Computed values

monoclinic AgCaO$_{2}$ (C2/m) by AM05 -> average volume per atom 13.3 A^3/atom
tetragonal BiNa$_{2}$OF$_{5}$ (I4mm) by PBE0 (remark: without LO-TO splitting) -> ω$_{max}$(Γ) 696 1/cm
orthorhombic AgNO$_{3}$ (P2$_{1}$2$_{1}$2) by HSE06 hybrid DFT -> calculated direct gap E$_{g}$,dir 3.548 eV
tetragonal BaNaSeF (P4/nmm) by DFT-LDA -> electron effective mass m* 0.29 m₀
rhombohedral Al$_{4}$C$_{3}$ (R-3m), (11-20) in-plane biaxial strain of -0.75% by DFT (PBEsol) -> average volume per atom 11.3 A^3/atom [experiment: unstrained Al4C3 (R-3m): volume 11.42 Å³/atom (diffraction)]
triclinic SnGe$_{3}$RuP$_{4}$ (P1) by HSE06 hybrid DFT -> ΔE$_{f}$ -0.25 eV/atom
Y3PtAg2 (P4/mmm) by HISS -> calculated energy gap 0.00 eV
ScAgZnAl (F-43m) by HSE06 hybrid DFT -> C$_{44}$ 60.71 GPa, Poisson's ratio (Voigt–Reuss–Hill average) 0.321, polycrystalline longitudinal elastic wave velocity v$_{l}$ 4.912 km/s, polycrystalline transverse sound velocity 2.522 km/s, Debye temperature (elastic) 325.8 K
Cd2HgSeTe2 (Cm) by HSE06 hybrid DFT -> lowest zone-center optical phonon frequency (negative if imaginary) 30.08 1/cm
InGa3BNP4 (Cm) by PET-OMAD-S (machine-learned potential) -> Hill-averaged shear modulus G$_{H}$ 53.13 GPa, Young's modulus (Voigt–Reuss–Hill average) 134.3 GPa, highest phonon frequency at q = 0 for the cell used in the calculation 861.7 1/cm, mixing energy relative to Ga$_{4}$BNP$_{4}$ and In$_{4}$BNP$_{4}$ in the Cm structure 13.83 meV/atom, Poisson's ratio (Voigt–Reuss–Hill average) 0.264, polycrystalline longitudinal elastic wave velocity v$_{l}$ 6.011 km/s
monoclinic TiHfSe$_{4}$ (P2/m), (100) plane strained biaxially by +2%, remaining dimensions unchanged by optB88-vdW -> E$_{strain}$ 7.823 meV/atom, direction-averaged in-plane stress σ$_{ip}$ (positive for tension) 2.560 GPa
orthorhombic InAlAsBi (Pmmn) by DFT (PBEsol) (remark: without LO-TO splitting) -> ω$_{max}$(Γ) 258 1/cm